DFT results

Ba2CuCoN2 (space group Cmcm) by r²SCAN → largest atomic moment 1.43 μB, magnetisation 0.00 T, size of the spin polarisation at Fermi level 0.00 %, lead of parallel spins over the best other order -228 meV per magnetic atom
Co9Ge (space group R32, #155) by r²SCAN → largest atomic moment 1.97 μB, magnetisation 1.63 T, size of the spin polarisation at Fermi level 63 %, lead of parallel spins over the best other order 116 meV per magnetic atom
Mo2SiO6 (space group P21/c) by r²SCAN → largest atomic moment 0.28 μB, magnetisation 0.00 T
Ag2Cl5Mn (space group P1, #1) by HSE06 (remark: the magnetic order is undecided) → largest atomic moment 3.68 μB, magnetisation 0.00 T
CsFeMoO5 (space group P21, #4) by r²SCAN → largest atomic moment 3.48 μB, magnetisation 0.00 T, lead of parallel spins over the best other order -340.4 meV per magnetic atom
C4Cr8GaLiMg2 (space group Ama2, #40) by r²SCAN → largest atomic moment 2.07 μB, magnetisation 0.00 T, size of the spin polarisation at Fermi level 0.00 %, lead of parallel spins over the best other order -95 meV per magnetic atom
Co4Pd5W (space group Cmmm, #65) by r²SCAN (remark: the magnetic order is undecided) → largest atomic moment 2.10 μB, magnetisation 0.70 T, size of the spin polarisation at Fermi level 57 %, lead of parallel spins over the best other order 0.0 meV per magnetic atom
epsilon-iron oxyhydroxide (space group Pmn21, #31) by r²SCAN+U+rVV10 → largest atomic moment 3.93 μB, magnetisation 0.00 T, lead of parallel spins over the best other order -190 meV per magnetic atom; vs expt.: FeO(OH) (Pnma): ordered moment = 3.64 μB (for Fe, at 65 K, by neutron diffraction, on a powder); FeO(OH) (α, goethite, Pnma): saturation magnetisation = 0.0025 T (298 K, approximate, weak ferromagnetism of antiferromagnet)
Au7BiCr (space group R3m, #160) by r²SCAN (remark: the magnetic order is undecided) → largest atomic moment 3.92 μB, magnetisation 0.31 T, size of the spin polarisation at Fermi level 7 %, lead of parallel spins over the best other order 0.0 meV per magnetic atom
CoGe2Mn (space group Cmcm, #63) by r²SCAN → largest atomic moment 4.02 μB, magnetisation 0.00 T, size of the spin polarisation at Fermi level 0.00 %, lead of parallel spins over the best other order -14 meV per magnetic atom
Ba2Sr2MnFeTa2O12 (space group C2/m) by r²SCAN → largest atomic moment 3.94 μB, magnetisation 0.00 T, lead of parallel spins over the best other order -12 meV per magnetic atom
Sr4ScO5 (space group C2/m) by r²SCAN (remark: the magnetic order is undecided) → largest atomic moment 0.01 μB, magnetisation 0.02 T, size of the spin polarisation at Fermi level 38 %